First-principles data

Crystal  Space group  System  Theory  Computed min. direct gap [eV]  expt.
CdI2-type hafnium(IV) selenide  -  -  GW (G0W0 from PBEsol)  2.099  smallest direct gap = 2.02 eV (1T, reflectivity)
Li3VO4  Pnma  +3% uniaxial strain along [001], other dimensions held  B3LYP  5.775  unstrained Li3VO4 (Pmn21): optical gap = 3.87 eV (single crystal, UV-visible transmission edge)
Mg₂Zn₂S₃Se  P3m1, trigonal  at the lattice parameters of Cd₂Zn₂S₃Se  HSE06@PBE  2.785  -
Mg₄HfN₄  P-43m, cubic  -  PBE  2.626  -